HSE06 gives Mg4Au3Ga (space group P4/mmm) a mean atomic volume of 18 Å^3/atom.
PBEsol predicts that ordered Ga0.75Al0.25N (space group P-43m) (+1.6% uniaxial strain along [001]) has a mean atomic volume of 11 Å^3/atom.
optB88-vdW predicts that Ba3Hf2S7 (space group I4/mmm) has a mean atomic volume of 27 Å^3/atom.
LDA gives KLiS (space group P63/mmc) a mean atomic volume of 21 Å^3/atom.
SevenNet-l3i5 (machine-learned potential) predicts that CsO4Br (space group F-43m) has a mean atomic volume of 25 Å^3/atom. As measured, CsO4Br (I41/amd) has a volume of 20.42 Å³/atom (diffraction).
LDA gives HfWS2Te2 (space group P3m1) a mean atomic volume of 22 Å^3/atom.
PET-OMAD-S (machine-learned potential) predicts that Mg2PtAuSb2 (space group P-4m2) has a mean atomic volume of 21 Å^3/atom.
PET-OMAD-S (machine-learned potential) gives barium zinc tungstate (Ba2ZnWO6) (space group Fm-3m) a mean atomic volume of 13 Å^3/atom. Experimentally, it has a volume of 13.37 Å³/atom (diffraction).
SCAN+rVV10 gives Ag2BaSrSb2 (space group P-4m2) a mean atomic volume of 32 Å^3/atom.
PBE0 gives HfHgSe2 (space group R-3m) a mean atomic volume of 33 Å^3/atom.
PET-OMAD-S+D3(BJ) (machine-learned potential) gives Cs2LiAlCl6 (space group Fm-3m) a mean atomic volume of 23 Å^3/atom.
r2SCAN predicts that LaHTeSe (space group Pm) has a mean atomic volume of 28 Å^3/atom.